Computed values

At the DFT (r2SCAN) level, Sn substituting for Ge in GeSiO4 (P-421m) (1 in 4) shows a lattice parameter along the a axis of 4.345 Å, a lattice constant c of 5.649 Å, a mean distance between the dopant and its 6 nearest neighbours of 1.999 Å and a change in cell volume per atom of 3.964 %.
At the PBE0@PBE level, a (110) slab of ZnTe (zinc telluride) (film 8.7 angstroms in thickness) shows an ionisation energy of 6.14 eV. As measured, the (110) surface of ZnTe (F-43m) has an ionisation energy of 5.76 eV ((110) face).
At the PET-MAD-S 1.6 (machine-learned potential) level, Al6P2As3Sb (Cm, monoclinic) shows a ΔEf of -0.56 eV/atom.
At the DFT (PBE) level, a (010) slab of BaCa2F6 (Immm, orthorhombic) (film 8.7 angstroms in thickness) shows a theoretical direct band gap of 5.103 eV.
According to DFT-LDA, a sheet of ordered SnS0.5Se0.5 (Amm2, orthorhombic) (1-layer slab) has an electron effective mass m* of 0.10 mₑ.
According to r²SCAN+rVV10, Bi2SbAsSeTe5 (Pm, monoclinic) has a theoretical band gap Eg of 0.15 eV.
According to DFT (PBEsol), CoNi2 (P-3m1, trigonal) has a ΔEf of 0.00 eV/atom.
At the DFT-LDA level, VSe2 (P-3m1) shows a N(E) within ~0.4 eV of EF of 0.669 states/eV per atom, a spin polarization ratio near the Fermi energy of 0.71 % and a largest on-site spin moment of 0.226 μ_B.